First-principles data

When unstrained WO3 (P21/c) is measured, the volume is 13.24 Å³/atom (diffraction).
Q: What does r2SCAN give for WO₃ in P4̄2₁m (-2.4% uniaxial strain along [001]) (remark: doubtful: the cell's symmetry or starting geometry may have kept it from a lower structure)?
A: The volume per atom is 14.1 Å3/atom.

Q: What does MACE-MPA-0 (machine-learned potential) give for AlSiSb in P3m1 (+1.5% biaxial strain in the (11-20) plane)?
A: The volume per atom is 27.1 Å3/atom.